Computed values

Q: What does r²SCAN give for As2 In7 P5 (space group R3m)?
A: The E_form is -0.38 eV per atom.

Task: estimate the rev-vdW-DF2 result for Rb2HfBrI5 (space group I4mm) (remark: doubtful: it includes the strain energy of another functional's geometry).
Answer: E_form -1.59 eV per atom

In the lab, RuO4 (monoclinic, C2/c) at ambient pressure shows a density of 3.29 g/cm³ (298 K).
Task: estimate the HSE06+D3 result for ruthenium tetraoxide (space group C2/c) (at p = 6 GPa).
Answer: cell length a 8.707 angstrom, lattice parameter b 4.104 angstrom, c-axis lattice parameter 7.920 angstrom, crystallographic density D_x 4.339 g/cm^3, ⟨d_NN⟩ 1.666 angstrom and smallest first-neighbour distance of oxygen 1.665 angstrom

Task: estimate the PBEsol+DMFT result for N1 Ti1 Zr3 (space group Pm-3m).
Answer: largest persistent d-electron local moment in the paramagnet 0.437 μB, maximum instantaneous local moment of a d shell 1.694 μB and m*/m_band 1.216

Task: estimate the r²SCAN result for Cd1 Mg3 S3 Se1 (space group Cm).
Answer: cell length a 15.03 angstrom, lattice parameter b 4.111 angstrom, c-axis lattice parameter 7.096 angstrom, crystallographic density D_x 3.092 g/cm^3, ⟨d_NN⟩ 2.476 angstrom and β angle of the conventional unit cell 118.0 °

Task: estimate the PBEsol result for Al1 As2 Ga1 (space group P2/m).
Answer: bulk modulus K 65 GPa

Q: What does BEEF-vdW give for Ag4 Zn1 (space group Immm)?
A: The density of states N(E) averaged over approximately E_F ± 0.2 eV is 0.299 states/eV per atom.

Q: What does r²SCAN give for Na2 S1 Se5 Tl2 (space group Cm) (remark: doubtful: it relaxed to a cell whose proportions differ from the given one's by over 8%)?
A: The E_form is -0.51 eV per atom.

Q: What does OFR2 give for Ti2ZnSb3 (space group P-4m2)?
A: The density of states N(E) averaged over approximately E_F ± 0.2 eV is 0.636 states/eV per atom.

Q: What does PBEsol give for Ca1 Hf2 O6 Pb1 (space group Imm2)?
A: The cell volume per atom is 13.2 Å³ per atom.

Task: estimate the r²SCAN+D3(BJ)-ATM+SOC result for Cd1 Hg1 S5 Zn3 (space group R3m).
Answer: E_form -0.81 eV per atom

Task: estimate the PBEsol result for In4 Sc3 Si2 (space group P-62m).
Answer: single-crystal elastic constant C33 110.7 GPa, single-crystal elastic constant C44 30.74 GPa, Hill-averaged Poisson ratio 0.347, longitudinal acoustic velocity (polycrystalline average) 4.402 km s⁻¹, v_t (polycrystal) 2.131 km s⁻¹ and elastic Debye temperature θ_D 260.4 K

Task: estimate the HSE06 result for Br5 Cl1 Li2 Re1 (space group P1) (remark: not the ground state).
Answer: net spin moment 0.33 μ_B/atom

Task: estimate the ωB97X result for Br1 Mg1 O1 (space group C2/m).
Answer: calculated E_g^dir 9.893 eV

Q: What does SOGGA give for Hf2AlSi2 (space group C2/m)?
A: The cell volume per atom is 16.3 Å³ per atom.

Task: estimate the PBEsol result for Be4 Se1 Te3 (space group Amm2).
Answer: lowest zone-center optical phonon frequency (negative if imaginary) 24.44 1/cm, direction-averaged optical dielectric constant 6.912 and static refractive index n(0) averaged over directions 2.629

Task: estimate the r²SCAN result for molybdenum mononitride (space group P63/mmc) ([0001] axis strained uniaxially by +1%).
Answer: density of states N(E) averaged over approximately E_F ± 0.2 eV 0.353 states/eV per atom, E_strained − E_unstrained 1.979 meV atom⁻¹ and σ_uniaxial (tensile > 0) 6.417 GPa

Measurements on AlN (F-43m) find a smallest direct gap of 5.93 eV (film, spectroscopic ellipsometry).
Task: estimate the HSE03 result for aluminium nitride (space group F-43m) ((001) in-plane biaxial strain of +2%, no out-of-plane cell relaxation).
Answer: calculated E_g^dir 4.904 eV

Q: What does r²SCAN give for Au1 Ca1 Sb1 Sr1 (space group F-43m) ([100] axis strained uniaxially by +0.75%) (remark: without LO-TO splitting)?
A: The highest Γ-point phonon frequency is 150 1/cm.

Task: estimate the rVV10 result for Ag1 C1 N1 O1 (space group Cmcm) (remark: doubtful: it relaxed to a cell whose proportions differ from the given one's by over 8%).
Answer: E_form 0.30 eV per atom

Task: estimate the rVV10 result for Ge1 Sn3 Te4 (space group P3m1).
Answer: calculated energy gap 0.00 eV

Task: estimate the r²SCAN result for As1 O10 P1 Ta2 (space group P-4m2).
Answer: cell volume per atom 12.3 Å³ per atom

Q: What does PET-OMat-S (machine-learned potential) give for Mg4 Ni1 Rh1 (space group Cmmm) (remark: without LO-TO splitting)?
A: The highest Γ-point phonon frequency is 305 1/cm.

Task: estimate the PET-OMat-S (machine-learned potential) result for Ru1 Ti3 (space group Immm).
Answer: bulk modulus K 140 GPa

Q: What does HSE06 give for Al1 In1 Se2 (space group C2/m) (remark: without LO-TO splitting)?
A: The highest Γ-point phonon frequency is 446 1/cm.

Task: estimate the r²SCAN+rVV10 result for Mo1 Sn1 Te4 (space group Cm).
Answer: cell volume per atom 28.5 Å³ per atom

Q: What does PBEsol give for Fe2 Ge1 Sn1 (space group P4/mmm)?
A: The cell volume per atom is 13.3 Å³ per atom.

Task: estimate the PBEsol result for Ag1 Ba1 Mg1 (space group P-6m2).
Answer: E_form -0.15 eV per atom

Task: estimate the HSE06 result for Ba2 H6 Mg1 (space group Fm-3m).
Answer: cell volume per atom 14.6 Å³ per atom

Task: estimate the GAM result for Na2 Nb1 O4 Tl1 (space group I-42m).
Answer: elastic Debye temperature θ_D 201.9 K

Q: What does HSE06 give for Li2 Pb2 S3 (space group C2/m)?
A: The E_form is -0.93 eV per atom.

Task: estimate the PBEsol result for Al3 In9 Ru4 (space group P1).
Answer: cell volume per atom 20.7 Å³ per atom